InAlPAs (P3m1, trigonal), -3% uniaxial strain parallel to [11̄00] / r²SCAN / theoretical smallest direct gap 1.607 eV
Cu2NiSn (P4/mmm) / r²SCAN / volume 13 Å³/atom; vs experimental value: Cu2NiSn (Fm-3m): volume 13.26 Å³/atom (diffraction)
Cd₅S₂SeTe₂ (C2/m, monoclinic) / HSE06 / density of states within about 0.2 eV of the Fermi level 0.069 states/eV per atom
intermetallic Sc₄Au₆CuAg (I4mm, tetragonal) / HSEsol / theoretical band gap 0.0 eV
CaZrP2O8 (P-3m1) / HSE06 / energy of formation -2.9 eV/atom
zirconium monoboride (Cmcm, orthorhombic) / HSE06 / density of states within about 0.4 eV of the Fermi level 0.482 states/eV per atom / highest zone-centre vibration of the computed cell 607.3 cm⁻¹
intermetallic NbVRu (Cm, monoclinic) / LDA / density of states within about 0.4 eV of the Fermi level 0.937 states/eV per atom
intermetallic Zr₂PdAl₃ (R3̄m, rhombohedral) / r²SCAN / density 5.904 g/cm³ / mean distance to the nearest neighbour 2.753 Å / lattice constant a 5.345 Å / lattice constant c 12.61 Å / mean distance from the Pd site to its 6 nearest neighbours 2.608 Å
tantalum niobium vanadium nitride TaNbVN₃ (P6̄, hexagonal) / GGA-PBEsol / density of states within about 0.2 eV of the Fermi level 0.246 states/eV per atom / shear modulus (Hill average) 174.6 GPa / Young's modulus (Hill average) 439.8 GPa / elastic constant C11 516.8 GPa / elastic constant C12 222.5 GPa / elastic constant C13 150.4 GPa
Ti₃S₃Se₂Te (R3, rhombohedral), uniaxial [0001] strain of +3.6%, laterally clamped / AM05 / theoretical band gap 0.0 eV
SrPdH4 (Immm) / r²SCAN / mean electron mass 0.48 m_e
intermetallic Sc₃Ir₂Cu (Cmmm, orthorhombic) / HSE12 / theoretical band gap 0.0 eV